Computed values

r²SCAN gives rhombohedral BaTiO3 ((11-20)-plane biaxial strain: -1.6%) an a-axis lattice constant of 5.622 Å, a c-axis lattice parameter of 6.882 Å, a density of 6.096 g/cc, a nearest-neighbor distance averaged over all atoms of 2.054 Å, a d_min(Ti–first shell) of 1.875 Å and a maximum distance from Ti to its first-shell neighbors of 2.136 Å. In the lab, unstrained BaTiO3 (P4mm) shows a density of 5.9 g/cm³ (single crystal, given as specific gravity). In the lab, unstrained BaTiO3 (rhombohedral, R3m) shows a = 5.656, c = 6.951 Å (hexagonal axes).
r²SCAN predicts that RuO2 in P42/mnm has an a-axis lattice constant of 4.480 Å, a c-axis lattice parameter of 3.106 Å, a density of 7.087 g/cc, a nearest-neighbor distance averaged over all atoms of 1.935 Å, a d_min(O–first shell) of 1.935 Å and a maximum distance from O to its first-shell neighbors of 1.983 Å. Experimentally, it has a = 4.49, c = 3.106 Å and a density of 7.05 g/cm³ (tetragonal, 298 K).
r²SCAN gives L21 MnPd2In (at a pressure of 5 GPa) an a-axis lattice constant of 6.305 Å, a density of 10.14 g/cc, a nearest-neighbor distance averaged over all atoms of 2.730 Å, a d_min(Pd–first shell) of 2.730 Å, a maximum distance from Pd to its first-shell neighbors of 2.730 Å and a dilatation ΔV/V of -3.313 %. In experiments on MnPd2In (Fm-3m) at ambient pressure, a = 6.373 Å (polycrystal, X-ray diffraction).
r2SCAN+rVV10 predicts that In2CdF4 in I4/mmm, No. 139 ((001)-plane biaxial strain: +2.4%) has an a-axis lattice constant of 3.931 Å, a c-axis lattice parameter of 15.05 Å, a density of 5.968 g/cc, a nearest-neighbor distance averaged over all atoms of 2.378 Å, a d_min(In–first shell) of 2.404 Å and a maximum distance from In to its first-shell neighbors of 2.404 Å.
HSE06 gives SrNbNO2 in I4cm, No. 108 an a-axis lattice constant of 5.561 Å, a c-axis lattice parameter of 8.640 Å, a density of 5.631 g/cc and a nearest-neighbor distance averaged over all atoms of 2.037 Å.
GGA-PBEsol predicts that cubic CsCdCl3 in Pm-3m has an a-axis lattice constant of 5.208 Å, a density of 4.133 g/cc and a nearest-neighbor distance averaged over all atoms of 2.820 Å. When CsCdCl3 (Pm-3m) is measured, a = 5.2 Å (diffraction). When CsCdCl3 (P63/mmc) is measured, the density is 3.96 g/cm³ (single crystal, measured density).
HSE06 predicts that wurtz-stannite Cu2CdSiSe4 (uniaxial strain ε = +2% along [100]) has an a-axis lattice constant of 8.205 Å, a lattice constant b of 6.804 Å, a c-axis lattice parameter of 6.571 Å, a density of 5.283 g/cc, a nearest-neighbor distance averaged over all atoms of 2.374 Å and a d_min(Si–first shell) of 2.290 Å.
r2SCAN+D3(BJ) predicts that NbSe2 in P63/mmc has an a-axis lattice constant of 3.471 Å, a c-axis lattice parameter of 25.02 Å, a density of 6.385 g/cc and a nearest-neighbor distance averaged over all atoms of 2.597 Å. Measurements on NbSe2 (P63/mmc) find a = 3.44, c = 25.24 Å (4H, phase reported at Nb excess x 0.05-0.17). Measurements on NbSe2 (hexagonal, P63/mmc) find a density of 6.3 g/cm³ (298 K).
r²SCAN gives Fe2CoNiPd4P4 in I-42m, No. 121 an a-axis lattice constant of 5.088 Å, a c-axis lattice parameter of 11.61 Å, a density of 8.602 g/cc, a nearest-neighbor distance averaged over all atoms of 2.225 Å, a d_min(Co–first shell) of 2.166 Å and a maximum distance from Co to its first-shell neighbors of 2.166 Å.
GGA-PBEsol gives ordered GeS0.5Te0.5 in Cm, No. 8 an a-axis lattice constant of 7.140 Å, a lattice constant b of 3.980 Å, a c-axis lattice parameter of 6.799 Å, a density of 5.553 g/cc, a nearest-neighbor distance averaged over all atoms of 2.588 Å and a β (conventional cell) of 109.3 degrees.
r²SCAN gives NbMoN in P4/nmm (+1% biaxial strain in the (001) plane) an a-axis lattice constant of 3.122 Å, a c-axis lattice parameter of 7.752 Å, a density of 8.918 g/cc, a nearest-neighbor distance averaged over all atoms of 2.170 Å, a d_min(N–first shell) of 2.142 Å and a maximum distance from N to its first-shell neighbors of 2.265 Å. As measured, unstrained NbMoN (P4/nmm) has a = 3.095, c = 7.799 Å.
r²SCAN gives GaAl2As3 in I-4m2 (at 1 GPa) an a-axis lattice constant of 3.999 Å, a c-axis lattice parameter of 16.92 Å, a density of 4.278 g/cc, a nearest-neighbor distance averaged over all atoms of 2.445 Å, a d_min(Ga–first shell) of 2.449 Å and a maximum distance from Ga to its first-shell neighbors of 2.449 Å.
r²SCAN predicts that zinc-blende CdS in F-43m has an a-axis lattice constant of 5.878 Å, a density of 4.726 g/cc, a nearest-neighbor distance averaged over all atoms of 2.545 Å and an average distance from Cd to its 4 nearest neighbors of 2.545 Å. In the lab, CdS (F-43m) shows a = 5.82 Å (cubic, X-ray diffraction) and a density of 4.82 g/cm³ (cubic).
r²SCAN gives Sc2Ni2Si in Immm, No. 71 an a-axis lattice constant of 3.909 Å, a lattice constant b of 4.971 Å, a c-axis lattice parameter of 7.856 Å, a density of 5.120 g/cc and a nearest-neighbor distance averaged over all atoms of 2.483 Å.
r²SCAN predicts that ordered Ba0.75Ca0.25Se in P4/mmm, No. 123 (uniaxial strain ε = -4.5% along [110]) has an a-axis lattice constant of 4.525 Å, a c-axis lattice parameter of 13.03 Å, a density of 4.787 g/cc, a nearest-neighbor distance averaged over all atoms of 3.099 Å, a d_min(Ba–first shell) of 3.114 Å and a maximum distance from Ba to its first-shell neighbors of 3.441 Å.
r²SCAN gives ordered Mg0.25Cd0.75O in Cmmm, No. 65 an a-axis lattice constant of 6.524 Å, a lattice constant b of 9.218 Å, a c-axis lattice parameter of 3.245 Å, a density of 7.242 g/cc, a nearest-neighbor distance averaged over all atoms of 2.248 Å and an average distance from Cd to its 6 nearest neighbors of 2.336 Å.
r²SCAN predicts that ZrAl3-type Pd3In (uniaxial strain ε = +2% along [001]) has an a-axis lattice constant of 4.052 Å, a c-axis lattice parameter of 15.61 Å, a density of 11.25 g/cc, a nearest-neighbor distance averaged over all atoms of 2.805 Å, a d_min(In–first shell) of 2.811 Å and a maximum distance from In to its first-shell neighbors of 2.865 Å.
r²SCAN gives γ′-TiNi3 an a-axis lattice constant of 3.572 Å, a density of 8.161 g/cc and a nearest-neighbor distance averaged over all atoms of 2.526 Å.
r²SCAN predicts that ordered Cd0.4Zn0.6S in R3m, No. 160 has an a-axis lattice constant of 3.929 Å, a c-axis lattice parameter of 48.89 Å, a density of 4.430 g/cc and a nearest-neighbor distance averaged over all atoms of 2.385 Å.
r²SCAN gives MgLaZn2In in I-4m2, No. 119 an a-axis lattice constant of 4.432 Å, a c-axis lattice parameter of 11.45 Å, a density of 6.037 g/cc and a nearest-neighbor distance averaged over all atoms of 2.751 Å.
r²SCAN gives NaLiCdTiO4 in I-4, No. 82 an a-axis lattice constant of 5.009 Å, a c-axis lattice parameter of 8.494 Å, a density of 3.962 g/cc, a nearest-neighbor distance averaged over all atoms of 1.951 Å, a d_min(Li–first shell) of 2.002 Å and a maximum distance from Li to its first-shell neighbors of 2.002 Å.
r²SCAN predicts that ordered GaP0.4As0.6 in I-4m2, No. 119 has an a-axis lattice constant of 3.948 Å, a c-axis lattice parameter of 27.85 Å, a density of 4.862 g/cc and a nearest-neighbor distance averaged over all atoms of 2.410 Å.
r²SCAN gives WRu2Zn in Fm-3m, No. 225 (at a pressure of 7.5 GPa) an a-axis lattice constant of 6.026 Å, a density of 13.70 g/cc, a nearest-neighbor distance averaged over all atoms of 2.610 Å, a d_min(W–first shell) of 2.610 Å, a maximum distance from W to its first-shell neighbors of 2.610 Å and a dilatation ΔV/V of -2.495 %.
r²SCAN predicts that SrAs2S4 in P1, No. 1 has an a-axis lattice constant of 5.662 Å, a lattice constant b of 5.956 Å, a c-axis lattice parameter of 5.958 Å, a density of 3.280 g/cc, a nearest-neighbor distance averaged over all atoms of 2.325 Å and a ⟨d_NN⟩ for S of 2.245 Å.